First-principles data

trigonal MoPd2Au2 in P-3m1, #164 by SevenNet-l3i5 (machine-learned potential) => atomic volume 16.5 Å3/atom
orthorhombic MgCd2Zn3Se6 in Pmm2, #25 by PET-OMAD-S+D3(BJ) (machine-learned potential) => atomic volume 24.0 Å3/atom
Sr2H4SeS3 in Cm by evGW0@PBEsol => theoretical band gap Eg 5.46 eV
VFeF6 in R-3 by r2SCAN meta-GGA => lattice constant a 5.090 angstrom, lattice constant c 13.43 angstrom, mass density 3.649 g/cm3, avg. NN distance rNN 1.919 angstrom
orthorhombic KTlS3 in Cmc21, #36, shear strain of +2.25% between the [001] and [010] directions by r2SCAN meta-GGA => avg. NN distance rNN 2.515 angstrom, minimum first-shell coordination distance d_min of K 3.138 angstrom, d_max from K to its first coordination shell 3.646 angstrom
tetragonal K2Mg2PAs in P4mm, #99 by r2SCAN meta-GGA => average electron effective mass 0.20 m_0
B3 beryllium selenide by AFQMC => atomic volume 16.9 Å3/atom
monoclinic Ga3AlN2P2 in Cm, #8, +0.75% uniaxial deformation along [010] by r2SCAN meta-GGA => atomic volume 15.3 Å3/atom
TaNbCTe2 in C2/m by r²SCAN+D3(BJ) => lowest ω_opt(Γ) (< 0 if imaginary) 78.93 cm-1
monoclinic C2H3AgClN in P21/m, #11, external pressure of 3 GPa by HSE06+D3(BJ) => theoretical band gap Eg 4.24 eV
CrSi2-type tantalum digermanide by r2SCAN meta-GGA => ab-plane electron-phonon resistivity at room temperature 47.60 μΩ cm, ρc (phonon-limited, 300 K) 42.24 μΩ cm, electron-phonon coupling parameter 0.622, mean free path of electrons at room temperature 4.949 nm [experimental value: resistivity = 70.5 μΩ cm (298 K), resistivity = 35 μΩ cm (CrSi2 type, 298 K)]
rhombohedral Cd4BeTe5 in R3m, #160 by HSE06 hybrid DFT (remark: without LO-TO splitting) => highest-frequency Γ mode without LO–TO splitting 471 cm-1
cubic Mg3HgO4 in P-43m, #215 by SevenNet-0 (machine-learned potential) => E_f -2.02 eV atom⁻¹
Ba2ZrGeO6 in Fm-3m by vdW-DF-cx => theoretical direct band gap 3.493 eV
cubic MgHfIrGa in F-43m, #216 by PET-OMAD-S (machine-learned potential) => arithmetic mean of the Voigt and Reuss shear moduli 35.73 GPa, E_VRH 99.05 GPa, stiffness matrix element C11 155.6 GPa, stiffness matrix element C12 139.9 GPa, stiffness matrix element C44 85.04 GPa, Poisson's ratio (Voigt–Reuss–Hill average) 0.386
1T-TiS2 in P-3m1 by rVV10 => atomic volume 19.5 Å3/atom [experimental value: volume = 18.96 Å³/atom (diffraction)]
BiSb3S6 in Cm by PET-OMAD-S+D3(BJ) (machine-learned potential) => E_f -0.40 eV atom⁻¹
monoclinic YScIn2N4 in C2/m, #12, +2.4% (001) biaxial strain, out-of-plane dimension fixed by DFT (PBEsol) (remark: without LO-TO splitting) => highest-frequency Γ mode without LO–TO splitting 550 cm-1
tetragonal CaNi2Ge2 in I4/mmm, #139 by TM => atomic volume 16.0 Å3/atom
cubic LaNbAl4 in F-43m, #216 by HSE06 hybrid DFT => arithmetic mean of the Voigt and Reuss shear moduli 38.25 GPa, E_VRH 101.8 GPa, stiffness matrix element C11 173.9 GPa, stiffness matrix element C12 63.11 GPa, stiffness matrix element C44 29.74 GPa, Poisson's ratio (Voigt–Reuss–Hill average) 0.330
hexagonal Zr6NiIn2 in P-62m, #189 by DFT (PBEsol) => near-Fermi-level density of states (DOS, window half-width ≈ 0.4 eV) 1.148 states/eV per atom
tetragonal ScAu2Si2 in I4/mmm, #139 by r2SCAN meta-GGA => mass density 9.363 g/cm3, avg. NN distance rNN 2.533 angstrom, lattice constant a 4.154 angstrom, lattice constant c 10.18 angstrom, avg. NN distance at the Au site (4 neighbors) 2.518 angstrom
AlPS4 in I-4 by PET-OMAD-S (machine-learned potential) => arithmetic mean of the Voigt and Reuss shear moduli 15.65 GPa, E_VRH 38.54 GPa, stiffness matrix element C11 43.95 GPa, stiffness matrix element C12 2.16 GPa, stiffness matrix element C13 22.93 GPa, stiffness matrix element C33 39.01 GPa
tetragonal WPd4 in I4/mmm, #139 by PBEsol+SOC => theoretical band gap Eg 0.00 eV
orthorhombic B4Se4Cl3F in Amm2, #38 by r²SCAN+D3(BJ) => E_f -0.76 eV atom⁻¹
cubic AuBC4N4 in P-43m, #215 by HSE06 hybrid DFT => mass density 2.780 g/cm3, avg. NN distance rNN 1.300 angstrom, lattice constant a 5.711 angstrom, avg. NN distance at the Au site (4 neighbors) 2.212 angstrom
hexagonal SrNi2Cu3 in P6/mmm, #191 by WC (remark: doubtful) => near-Fermi-level density of states (DOS, window half-width ≈ 0.2 eV) 0.517 states/eV per atom
V2GaC MAX phase, (0001) in-plane biaxial strain of +3% by DFT (PBEsol) => lowest ω_opt(Γ) (< 0 if imaginary) 99.96 cm-1
monoclinic barium pyrovanadate (Ba2V2O7) in C2/m, #12 by rev-vdW-DF2 => harmonic average of the effective mass of holes over crystal directions 2.762 m_0
β-ZrSi in Cmcm by SOGGA (remark: without LO-TO splitting) => highest-frequency Γ mode without LO–TO splitting 417 cm-1
tetragonal SrNiSiN in P4/nmm, #129, cell parameters taken from SrNiGeN by HSE06 hybrid DFT (remark: doubtful) => near-Fermi-level density of states (DOS, window half-width ≈ 0.2 eV) 0.155 states/eV per atom
orthorhombic Ga4PNSb2 in Amm2, #38 by DFT-LDA => E_f -0.06 eV atom⁻¹